Calculated properties

Compound & Space group & System & measured & Functional & Remark & Result \\
\hline
cubic niobium-tin & - & - & volume = 18.64 Å³/atom (diffraction) & r2SCAN & - & atomic volume 18.6 Å³ per atom \\
CsNC & Amm2 & neutral C-on-N antisite, 36-atom cell, from the pure elements & - & r2SCAN & doubtful: it includes the strain energy of another functional's geometry & E$_{form}$ 4.65 eV \\
Fe$_{2}$Co$_{3}$Ni$_{3}$ & P$\bar{4}$m2 & Pd substituting for Ni (Pd$_{Ni}$) (next to 4 Co, 4 Fe and 4 Ni), 16.7% Pd & - & LDA (VWN) & - & mean density of states in a window of roughly ±0.4 eV centred on E$_{F}$ 0.964 states/eV per atom; spin polarization P close to the Fermi level -47.87 %; M$_{tot}$ per cell 23.88 μ_B; maximum spin magnetic moment on a single atom 2.796 μ_B \\
ScIn$_{2}$Cu$_{3}$O$_{6}$ & C2/m & - & - & PBEsol & doubtful & mean high-frequency relative permittivity 5.646; mean long-wavelength refractive index 2.376 \\
Sc$_{2}$InGaN$_{4}$ & Cmmm & neutral Ga-site vacancy (V$_{Ga}$), 32-atom cell & - & mBJ & doubtful & M$_{tot}$ per cell 3 μ_B \\
Al6PAs5 & P3m1 & - & - & HSE06@PBE & - & calculated largest gap near E$_{F}$ 2.019 eV; calculated energy gap between occupied and unoccupied states 2.019 eV \\
Ni$_{3}$Fe & I4/mmm & - & Ni3Fe (Pm-3m): ordered moment = 2.75 μB (for Fe, neutron diffraction) & PBEsol & - & mean density of states in a window of roughly ±0.2 eV centred on E$_{F}$ 1.021 states/eV per atom; mean Fermi speed 2.395 10⁵ m/s; spin polarization P close to the Fermi level -68.37 %; maximum spin magnetic moment on a single atom 2.777 μ_B \\
silver iodide (AgI) & Fm$\bar{3}$m & (110) face, 10.6 Å film & bulk AgI (wurtzite, P63mc): band gap = 2.8 eV (300 K) & LDA & - & calculated E$_{g}$ (direct) 0.563 eV \\
Al$_{3}$Ga$_{3}$As$_{4}$Sb$_{2}$(010) & Cm & 6.3 Å film & - & r2SCAN & doubtful: the gap is so narrow that the bands may be crossed or inverted & calculated electronic band gap 0.14 eV \\
AlB2-type lutetium diboride(11$\bar{2}$0) & P6/mmm & 11.3 Å film & - & r2SCAN & - & calculated electronic band gap 0.00 eV \\
Ru$_{2}$N(11$\bar{2}$0) & R$\bar{3}$m & 4.1 Å film & - & PBEsol & - & mean density of states in a window of roughly ±0.2 eV centred on E$_{F}$ 1.078 states/eV per atom \\
zinc-blende SiGe & F$\bar{4}$3m & - & Si0.5Ge0.5 (alloy, amorphous): optical gap = 1.43 eV (film, hydrogenated a-Si,Ge:H, about 50 at.% Ge, magnetron sputtered, Tauc plot) & PBE & - & calculated electronic band gap 0.58 eV \\
CaMgF$_{4}$ & P4/mmm & - & - & WC & - & calculated electronic band gap 6.03 eV \\
In5P4As & Imm2 & (100) surface, 4.2 Å film & - & PBE & - & CBM depth below vacuum 3.56 eV \\
HfZr$_{3}$P$_{4}$I$_{4}$ & P3m1 & - & - & PBE+D3(BJ) & - & hole effective mass (harmonic mean over directions) 1.066 mₑ; Hill-averaged shear modulus G$_{H}$ 24.06 GPa; VRH-averaged elastic modulus E 57.93 GPa; elastic stiffness coefficient c$_{11}$ 95.44 GPa; elastic stiffness coefficient c$_{12}$ 20.93 GPa; elastic stiffness coefficient c$_{13}$ 7.84 GPa \\
TaVN$_{2}$ & Imm2 & - & - & LDA & doubtful: it includes the strain energy of another functional's geometry & formation energy -1.57 eV atom⁻¹ \\
Co$_{2}$NiCu$_{2}$ & P3m1 & - & - & PET-OMat-S (machine-learned potential) & - & Hill-averaged shear modulus G$_{H}$ 69.17 GPa; VRH-averaged elastic modulus E 182.4 GPa; elastic stiffness coefficient c$_{11}$ 278.9 GPa; elastic stiffness coefficient c$_{12}$ 133.3 GPa; elastic stiffness coefficient c$_{13}$ 95.64 GPa; elastic stiffness coefficient c$_{33}$ 302.5 GPa \\
AgCuNiSn & - & (110)-oriented film, about 9 Å thick, with In for the outermost Sn & - & PBE & - & WF 4.42 eV \\
tetragonal rutile vanadium dioxide(001) & - & 4.3 Å film & VO2 (P21/c): work function = 4.81 eV & RPBE & - & WF 4.81 eV \\
W2SSe3 & P-3m1 & neutral W vacancy (next to 6 Se), 36-atom cell & - & PBE+D3(BJ) & doubtful & M$_{tot}$ per cell 0.251 μ_B; maximum spin magnetic moment on a single atom 0.021 μ_B \\
Pt$_{3}$SeS$_{5}$ & - & ultrathin sheet & - & r2SCAN & doubtful & CBM depth below vacuum 4.68 eV \\
GeSi$_{2}$O$_{6}$ & C2 & H substituting for O (H$_{O}$) (site 2 of 3), 4.17% H & - & LDA & - & M$_{tot}$ per cell 1 μ_B; maximum spin magnetic moment on a single atom 0.206 μ_B \\
orthorhombic palladium monosilicide(010) & - & 6.9 Å film & - & rev-vdW-DF2 & - & mean density of states in a window of roughly ±0.2 eV centred on E$_{F}$ 0.377 states/eV per atom \\
TiMoN2 & P-6m2 & - & - & PET-OMAD-S (machine-learned potential) & - & K$_{0}$ 297 GPa \\
GaAlAs$_{2}$ & P1 & In substituting for Ga (In$_{Ga}$) (site 2 of 2), 1 in 8 & - & optB88-vdW & - & calculated largest gap near E$_{F}$ 1.026 eV; calculated energy gap between occupied and unoccupied states 1.026 eV \\
TaNS & P4/nmm & - & - & PBEsol & - & Hill-averaged shear modulus G$_{H}$ 76.01 GPa; VRH-averaged elastic modulus E 204.8 GPa; elastic stiffness coefficient c$_{11}$ 312.3 GPa; elastic stiffness coefficient c$_{12}$ 204.1 GPa; elastic stiffness coefficient c$_{13}$ 145.0 GPa; elastic stiffness coefficient c$_{33}$ 397.6 GPa \\
TaNbC2 & R-3m & neutral C vacancy, 28-atom cell, from the pure elements & - & PBEsol & - & E$_{form}$ 0.31 eV \\
half-Heusler yttrium platinum antimonide & - & - & band gap = 0.16 eV (high-temperature resistivity) & HSE06 & - & calculated E$_{g}$ (direct) 0.805 eV \\
sodium bismuth sulfide (NaBiS$_{2}$) & R$\bar{3}$m & (11$\bar{2}$0) face, 8.1 Å film & - & r2SCAN & - & specific surface energy 0.41 J m-2 \\
PtS & P42/mmc & - & band gap = 0.64 eV (thermal gap) & HSE06 & - & calculated electronic band gap 1.63 eV \\
Sn$_{2}$Pb$_{3}$Se$_{4}$Te & I4mm & - & - & HSE06 & doubtful: the step to a band edge, which was taken from another method's bands, may not hold here & calculated energy gap between occupied and unoccupied states 0.000 eV \\
AlGa$_{3}$N$_{4}$ & Pm$\bar{3}$m & - & - & MS2 & - & E$_{mix}$ (ref. AlN and GaN, both Fm$\bar{3}$m) 28.99 meV atom⁻¹ \\